DFT results

At the Boltzmann equation in r²SCAN, with Ba's mass set to 226 level, cubic Ba₆CeO₈ [Fm3̄m] (temperature: 300, mass of: Ba, mass: 226.0) shows a wave-like tunneling fraction of the lattice thermal conductivity at 300 K from the Boltzmann transport equation in r2SCAN with the mass of one element altered of 19.71 %, a four-phonon contribution to the total scattering rate of heat-carrying phonons at 300 K with one element's mass modified (BTE, r2SCAN) of 17.3 %, a phonon MFP at 50% κ_L accumulation at 300 K from the r2SCAN BTE with the atomic mass of one element modified of 6.6 nm, a r2SCAN phonon thermal conductivity in the a direction at 300 K from Boltzmann transport theory with one element's mass artificially altered of 1.56 W/m·K, a phonon thermal conductivity along the b axis at T = 300 K from r²SCAN Boltzmann transport calculations with the mass of one atomic species modified of 1.56 W/m·K and a c-axis lattice thermal conductivity at 300 K from the Boltzmann transport equation in r2SCAN with the atomic mass of one element altered of 1.56 W/m·K.
According to r²SCAN+rVV10, rhombohedral AgInSe₂ [R3m] has a calculated band gap of 0.27 eV. Measurements on AgInSe2 (chalcopyrite, I-42d) find a band gap of 1.24 eV.
At the r²SCAN level, tetragonal In₆Ga [P4/mmm] shows a rigidity modulus of 4 GPa and a Young's modulus of 11 GPa.
According to HSE, cubic AcAs [Fm3̄m] has a calculated band gap of 0.44 eV.
According to r²SCAN, the tetragonal TlAlGe₂O₆ (110) surface [I4₁/a] has a surface formation energy of 0.89 J/m^2.
At the r²SCAN+rVV10 level, CHB [P4/nmm] shows an average volume per atom of 6.9 Å³/atom.
According to r²SCAN+rVV10, orthorhombic KBe₄AlAsP₃ [Imm2] has an E_form of -0.44 eV per atom.
According to r²SCAN, with independent particles, trigonal Li₅Ag₄GeSb₂ [P3m1] has an imaginary part of the film's refractive index at 365 nm of 2.60 and a film refractive index at 365 nm of 3.48.
At the r²SCAN level, tetragonal LaCuAs₂ [P4/nmm] shows an E_form of -0.99 eV per atom.
At the r²SCAN level, TaSbO4 [Pna21] shows a mass density of 7.49 g/cm³, an energy above the lowest-energy combination of other phases of -35 meV atom⁻¹ and a cohesive energy of 6.07 eV per atom. Experiment gives TaSbO4 (Pna21) a density of 7.53 g/cm³ (stibiotantalite).
At the Boltzmann equation in PET-MAD, on a structure that the potential relaxed and DFT didn't level, MgV2O6 [C2/c] (temperature: 300) shows a wave-like tunneling fraction of κ_L at 300 K from the Boltzmann transport equation with a machine learning potential of 40.50 %, a four-phonon scattering fraction for heat-carrying phonons at 300 K (BTE, MLIP) of 24.1 %, a phonon mean-free-path at a normalised accumulated thermal conductivity of 0.5 at 300 K (Peierls–Boltzmann equation, ML interatomic potential) of 3.9 nm, a lattice thermal conductivity κ_a at 300 K (Boltzmann transport, ML potential) of 1.33 W/m·K, a lattice thermal conductivity κ_b at 300 K from BTE calculations with an ML potential of 1.50 W/m·K and a κ_L,c(300 K) from MLIP + phonon BTE of 1.29 W/m·K.
According to r²SCAN, hexagonal RbAg₃Au₂ [P6/mmm] has a ρ(300 K) of 8.7 μΩ-cm.
At the r²SCAN+U level, cubic Mg₆NiO₈ [Fm3̄m] shows a lattice thermal conductivity along the a axis at 300 K from the Boltzmann transport equation with r2SCAN+U of 20.51 W/m·K, a κ_lat,b (300 K, BTE, r²SCAN+U) of 20.51 W/m·K, a c-axis lattice thermal conductivity at 300 K from the Boltzmann transport equation with r2SCAN+U of 20.51 W/m·K, a phonon thermal conductivity κ_ph in the direction where it is highest, from the Boltzmann equation with r2SCAN+U at 300 K of 20.51 W/m·K, a phonon mean free path at 50% cumulative lattice thermal conductivity at 300 K (BTE, r2SCAN+U) of 49.1 nm and a r2SCAN+U BTE mean phonon thermal conductivity at 300 K neglecting phonon-isotope scattering of 21.39 W/m·K.
According to r²SCAN+rVV10, monoclinic Zr₆TeS₁₇ [Pm] has a mass density of 3.91 g/cm³ and a cohesive energy of 5.15 eV per atom.
At the r²SCAN level, C-type Gd₂O₃ (remark: the magnetic order is undecided) shows a net magnetic moment μ of 0.00 μ_B/atom.
According to r²SCAN+rVV10, orthorhombic Sb₂Te₃ [Pnma] has an incompressibility of 26 GPa. Experimentally, Sb2Te3 (R-3m) has a bulk modulus of 44.8 GPa (single crystal).
According to MPB, on r²SCAN with the gap of HSE06, monoclinic AlBO₃ [C2/c] has a shortest wavelength with anomalous dispersion in a waveguide of 446 nm.
At the HSEsol level, orthorhombic BeGa₂O₄ [Pnma] shows a calculated band gap of 4.95 eV.
At the HSE06+D3 level, Cd4ZnTe5 [R3m] shows a calculated band gap of 1.68 eV. Experiment gives Cd4ZnTe5 (alloy, F-43m) a band gap of 1.57 eV (300 K, optical transmission cut-on).
According to HSE06+D3, In2GaGeS3 [P-3m1] has a calculated smallest direct gap of 0.79 eV, a bandgap calculated with spin–orbit coupling (SOC) of 0.68 eV, a mass density of 4.70 g/cm³ and an energy above the lowest-energy combination of other phases of 45 meV atom⁻¹.
At the r²SCAN level, the cubic Dy₂RhCu (111) surface [Fm3̄m] shows a WF of 3.01 eV.
At the HSE level, orthorhombic GeAsTe [Pnna] shows a calculated smallest direct gap of 1.85 eV.
According to r²SCAN, tetragonal LaNiRuP₂ [I4̄m2] has an average volume per atom of 17.1 Å³/atom.
According to HSE, cubic RbTe₂O₆ [Fd3̄m] has a calculated band gap of 0.00 eV.